LDA gives AlTiTaO6 (aluminum titanium tantalum oxide) (P42nm, No. 102) a calculated largest Eg near the Fermi energy of 1.893 eV and a calculated highest occupied to lowest unoccupied eigenvalue gap of 1.893 eV.
HSE06 predicts that TlPS3 (Immm, No. 71) has a calculated largest Eg near the Fermi energy of 2.844 eV and a calculated highest occupied to lowest unoccupied eigenvalue gap of 2.844 eV.
optPBE-vdW predicts that Cl_{Se} (site 1 of 3) in monoclinic As2Se3 (P21/c, No. 14) (1 out of 24) has a calculated largest Eg near the Fermi energy of 0.830 eV and a calculated highest occupied to lowest unoccupied eigenvalue gap of 0.000 eV. As measured, undoped As2Se3 (P21/c) has a band gap of 1.85 eV.
HSE06 predicts that CsLiHgSe2 (C2/m) has a calculated largest Eg near the Fermi energy of 2.937 eV and a calculated highest occupied to lowest unoccupied eigenvalue gap of 2.937 eV.
DD-r2SCANH gives Ag_{Mg} in chalcopyrite MgGeP2 (6.25% Ag substitution) a calculated largest Eg near the Fermi energy of 1.405 eV and a largest local magnetic moment (spin contribution) of 0.123 μB. As measured, undoped MgGeP2 (sphalerite, F-43m) has a band gap of 2.0 eV.
HSE06 predicts that In6P2As3Sb (P1, No. 1) has a calculated largest Eg near the Fermi energy of 0.250 eV and a calculated highest occupied to lowest unoccupied eigenvalue gap of 0.250 eV.
HSE06+D3(BJ) gives As substituting for O (2-fold site) in CuSiO3 (Pmma) (1 in 24) (remark: not the ground state) a calculated largest Eg near the Fermi energy of 1.785 eV, a calculated highest occupied to lowest unoccupied eigenvalue gap of 1.785 eV, a net magnetic moment of the simulation cell (spin only) of 9 μB and a largest local magnetic moment (spin contribution) of 0.801 μB. Experiment gives undoped CuSiO3 (dehydrated dioptase, R-3) a band gap of 3.52 eV (powder, 300 K, UV-VIS reflectance).
LDA gives Hg_{Al} in Al2CS (P-4m2, No. 115) (1 out of 16) a calculated largest Eg near the Fermi energy of 0.461 eV and a calculated highest occupied to lowest unoccupied eigenvalue gap of 0.000 eV.
HSE06 predicts that Bi_{Sn} (6-fold site) in SrSn2Te3 (strontium tin telluride) (Pmc21, No. 26) (1 out of 8) (remark: doubtful: a hybrid seldom loses a moment, so this one has probably kept a false state from its start) has a calculated largest Eg near the Fermi energy of 0.610 eV, a calculated highest occupied to lowest unoccupied eigenvalue gap of 0.000 eV, a net magnetic moment of the simulation cell (spin only) of 0.000 μB and a largest local magnetic moment (spin contribution) of 0.000 μB.
HSE06 gives P_{As}[0] in InAl3P3As (C2, No. 5) (periodic cell with 48 atoms) a calculated largest Eg near the Fermi energy of 1.659 eV and a calculated highest occupied to lowest unoccupied eigenvalue gap of 1.659 eV.
r2SCAN+D3(BJ) predicts that Cl_{Br}[0] (site 1 of 2) in SbBrCl3 (P1, No. 1) (periodic cell with 30 atoms) has a calculated largest Eg near the Fermi energy of 2.003 eV and a calculated highest occupied to lowest unoccupied eigenvalue gap of 1.719 eV.
HSEsol gives NaAcTe2 (sodium actinium telluride) (R-3m, No. 166) a calculated largest Eg near the Fermi energy of 2.331 eV and a calculated highest occupied to lowest unoccupied eigenvalue gap of 2.331 eV.
HISS gives CrGaSe3 (chromium gallium selenide) (Cc, No. 9) a calculated largest Eg near the Fermi energy of 1.378 eV, a calculated highest occupied to lowest unoccupied eigenvalue gap of 1.378 eV and a largest local magnetic moment (spin contribution) of 3.192 μB.
HSE06 predicts that Cd_{Zn} (4-fold site) in Zn2HfO4 (zinc hafnium oxide) (Imma, No. 74) (1 out of 8) has a calculated largest Eg near the Fermi energy of 3.737 eV and a calculated highest occupied to lowest unoccupied eigenvalue gap of 3.737 eV.
HSE06 gives Te_{Se} (site 1 of 3) in CdHg3Se4 (cadmium mercury selenide) (Pmn21, No. 31) (1 out of 16) a calculated largest Eg near the Fermi energy of 0.236 eV and a calculated highest occupied to lowest unoccupied eigenvalue gap of 0.236 eV.
r2SCANh predicts that Rb3CrO8 (I-42m) has a calculated largest Eg near the Fermi energy of 3.514 eV, a calculated highest occupied to lowest unoccupied eigenvalue gap of 3.514 eV and a largest local magnetic moment (spin contribution) of 1.204 μB.
HSE06 gives Va_{Sc}[0] (site 4 of 5) in YSc5AlN7 (yttrium scandium aluminum nitride) (Cm, No. 8) (periodic cell with 42 atoms) a calculated largest Eg near the Fermi energy of 1.478 eV and a calculated highest occupied to lowest unoccupied eigenvalue gap of 0.000 eV.
r²SCAN gives Va_{O}[0] (site 2 of 3) in K2LiBO3 (C2, No. 5) (periodic cell with 28 atoms) a calculated largest Eg near the Fermi energy of 2.397 eV and a calculated highest occupied to lowest unoccupied eigenvalue gap of 2.397 eV.
HSE03 gives BaSr2Ti3O9 (barium strontium titanium oxide) (P-3m1, No. 164) a calculated largest Eg near the Fermi energy of 2.950 eV and a calculated highest occupied to lowest unoccupied eigenvalue gap of 2.950 eV.
HSE06 predicts that hafnon (HfSiO4) has a calculated largest Eg near the Fermi energy of 7.239 eV and a calculated highest occupied to lowest unoccupied eigenvalue gap of 7.239 eV. When HfSiO4 (amorphous) is measured, the band gap is 6.0 eV.
DD-RSH-CAM gives Ta_{Nb} in LiNbO2 (lithium niobium oxide) (R3m, No. 160) (1 out of 13) a calculated largest Eg near the Fermi energy of 2.674 eV and a calculated highest occupied to lowest unoccupied eigenvalue gap of 2.674 eV.
HSE06 gives Zn_{Mg}[0] in MgZnHfO4 (magnesium zinc hafnium oxide) (Imma, No. 74) (periodic cell with 28 atoms) a calculated largest Eg near the Fermi energy of 4.545 eV and a calculated highest occupied to lowest unoccupied eigenvalue gap of 4.545 eV.
HSE06 predicts that LiSnBr3 (R3c) has a calculated largest Eg near the Fermi energy of 3.836 eV and a calculated highest occupied to lowest unoccupied eigenvalue gap of 3.836 eV.
HISS predicts that In4PAs2Sb (P-42m) has a calculated largest Eg near the Fermi energy of 0.551 eV and a calculated highest occupied to lowest unoccupied eigenvalue gap of 0.551 eV.
RS-DDH predicts that Al_{Ga} in orthorhombic perovskite LaGaO3 (1 out of 8) has a calculated largest Eg near the Fermi energy of 6.010 eV and a calculated highest occupied to lowest unoccupied eigenvalue gap of 6.010 eV. Measurements on undoped LaGaO3 (Pnma) find a band gap of 4.4 eV.
RS-DDH gives Si_{As} in Cs3Na3As2 (cesium sodium arsenide) (R-3m, No. 166) (1 out of 8) (remark: doubtful: the k-mesh, or the interpolation on it, may be too coarse) a calculated largest Eg near the Fermi energy of 0.475 eV, a net magnetic moment of the simulation cell (spin only) of 2.999 μB and a largest local magnetic moment (spin contribution) of 0.400 μB.
HSE06 predicts that RbK3Au2P2 (rubidium potassium gold phosphide) (Pm, No. 6) has a calculated largest Eg near the Fermi energy of 1.482 eV and a calculated highest occupied to lowest unoccupied eigenvalue gap of 1.482 eV.
OFR2 predicts that Ca_{K} (12-fold site) in Ruddlesden-Popper K3Zn2F7 (1 out of 6) has a calculated largest Eg near the Fermi energy of 3.860 eV and a calculated highest occupied to lowest unoccupied eigenvalue gap of 0.000 eV.
HSE06@PBE gives anatase-type SnO2 (I41/amd) a calculated largest Eg near the Fermi energy of 3.329 eV and a calculated highest occupied to lowest unoccupied eigenvalue gap of 3.329 eV. As measured, SnO2 (rutile, P42/mnm) has a band gap of 3.6 eV (direct, low temperature).
GGA-PBEsol gives I_{S} (3-fold site) in LaCuS2 (lanthanum copper sulfide) (P21/c, No. 14) (1 out of 16) a calculated largest Eg near the Fermi energy of 0.974 eV and a calculated highest occupied to lowest unoccupied eigenvalue gap of 0.000 eV.
GGA-PBEsol gives Ta substituting for Zn in ilmenite-type ZnGeO3 (R-3) (25% Ta) a calculated largest Eg near the Fermi energy of 0.975 eV and a calculated highest occupied to lowest unoccupied eigenvalue gap of 0.000 eV.
DD-RSH-CAM predicts that Mg2Zn3S5 (magnesium zinc sulfide) (Imm2, No. 44) has a calculated largest Eg near the Fermi energy of 4.496 eV and a calculated highest occupied to lowest unoccupied eigenvalue gap of 4.496 eV.